Computed values

Pd5TlSe (No. 123), with the lattice vectors of Pd5CaSe
functional: DFT (PBEsol)
remark: without LO-TO splitting
highest zone-center phonon: 204 cm-1

CuAu-ordered Al0.5In0.5As, uniaxial strain ε = -0.8% along [110]
functional: DFT (PBEsol)
remark: without LO-TO splitting
highest zone-center phonon: 346 cm-1

CuAlTe2 (copper aluminum telluride) (No. 122)
functional: DFT (PBE)
remark: without LO-TO splitting
highest zone-center phonon: 307 cm-1

TlAl2P3 (I-4m2)
functional: PET-OMat-S (machine-learned potential)
remark: without LO-TO splitting
highest zone-center phonon: 411 cm-1

Ta2O5 (Pbam)
functional: DFT (PBEsol)
remark: without LO-TO splitting
highest zone-center phonon: 1011 cm-1

LiScSTe (No. 25)
functional: DFT (PBE)
remark: without LO-TO splitting
highest zone-center phonon: 386 cm-1

layered lithium niobite, +1% biaxial strain in (11-20), no Poisson relaxation
functional: DFT (PBEsol)
remark: without LO-TO splitting
highest zone-center phonon: 694 cm-1

beta-silicon carbide, ε_biax = +1% in the (001) plane
functional: Tersoff (force field)
remark: without LO-TO splitting
highest zone-center phonon: 968 cm-1
expt.: unstrained SiC (3C (zinc blende), F-43m): highest zone-centre phonon = 797.5 cm⁻¹ (292 K, FTIR reflectance)

Eu2OTe (R-3m)
functional: MACE-MPA-0 (machine-learned potential)
remark: without LO-TO splitting
highest zone-center phonon: 210 cm-1

D022 tantalum trialuminide, [110] axis strained by +2%, remaining dimensions unchanged
functional: PET-OMat-S (machine-learned potential)
remark: without LO-TO splitting
highest zone-center phonon: 351 cm-1

Janus SnSSe, ε_biax = +1.2% in the (0001) plane
functional: PBE+D3(BJ)
remark: without LO-TO splitting
highest zone-center phonon: 297 cm-1

LiBiO3 (lithium bismuthate) (No. 167)
functional: DFT (PBE)
remark: without LO-TO splitting
highest zone-center phonon: 585 cm-1